Formula; Symmetry; Theory; Result; experiment
Sn3BaO4; P-62c, hexagonal; MACE-MPA-0 (machine-learned potential); "Hill shear modulus 18.64 GPa; Hill Young's modulus E_H 48.44 GPa; elastic tensor component C11 51.62 GPa; elastic tensor component C12 34.77 GPa; elastic tensor component C13 22.00 GPa; elastic tensor component C33 111.2 GPa"; -
MgZrTiO5; Cmc21; SevenNet-0+D3(BJ) (machine-learned potential); "Hill shear modulus 56.92 GPa; Hill Young's modulus E_H 151.6 GPa; maximum zone-centre vibrational frequency of the computational cell 726.0 1/cm; mixing enthalpy with respect to Cmcm MgTi2O5 and Cmcm MgZr2O5 17.62 meV atom⁻¹; isotropic Poisson ratio (VRH) 0.332; aggregate compressional wave velocity V_P 7.497 km s⁻¹"; -
pseudocubic Si3P4; P-43m, cubic; PET-OMAD-S (machine-learned potential); "Hill shear modulus 52.31 GPa; Hill Young's modulus E_H 126.3 GPa; elastic tensor component C11 119.8 GPa; elastic tensor component C12 48.01 GPa; elastic tensor component C44 67.32 GPa; isotropic Poisson ratio (VRH) 0.207"; -
Ta6PtAg; Pm-3; PET-OMAD-S (machine-learned potential); "Hill shear modulus 81.91 GPa; Hill Young's modulus E_H 216.9 GPa; elastic tensor component C11 384.0 GPa; elastic tensor component C12 116.7 GPa; elastic tensor component C44 58.36 GPa; isotropic Poisson ratio (VRH) 0.324"; -
Sr6Se3TeS2; C2/m, monoclinic; PET-OMAD-S (machine-learned potential); "Hill shear modulus 27.40 GPa; Hill Young's modulus E_H 67.29 GPa; isotropic Poisson ratio (VRH) 0.228; aggregate compressional wave velocity V_P 4.183 km s⁻¹; transverse sound velocity v_t of the polycrystalline aggregate 2.483 km s⁻¹; Debye temperature from elastic wave velocities 264.3 K"; -
GaB3P3Sb; Cm, monoclinic; GGA-PBEsol; "Hill shear modulus 96.57 GPa; Hill Young's modulus E_H 229.6 GPa; isotropic Poisson ratio (VRH) 0.189; Vickers hardness (empirical model) 14.58 GPa; aggregate compressional wave velocity V_P 7.573 km s⁻¹; transverse sound velocity v_t of the polycrystalline aggregate 4.690 km s⁻¹"; -
NbNaTe2; P-6m2, hexagonal; PET-OMat-S (machine-learned potential); "Hill shear modulus 21.72 GPa; Hill Young's modulus E_H 56.26 GPa; elastic tensor component C11 91.03 GPa; elastic tensor component C12 33.77 GPa; elastic tensor component C13 22.00 GPa; elastic tensor component C33 77.42 GPa"; -
trititanium aluminide; Pmmn, orthorhombic; PET-OMAD-S (machine-learned potential); "Hill shear modulus 58.99 GPa; Hill Young's modulus E_H 150.4 GPa; energy difference ΔE with respect to the P63/mmc phase 10.29 meV atom⁻¹; isotropic Poisson ratio (VRH) 0.275; aggregate compressional wave velocity V_P 6.591 km s⁻¹; transverse sound velocity v_t of the polycrystalline aggregate 3.672 km s⁻¹"; "Ti3Al (P63/mmc): shear modulus = 59 GPa, Poisson's ratio = 0.31 (polycrystal, 298 K); Ti3Al (α2, P63/mmc): Young's modulus = 145 GPa"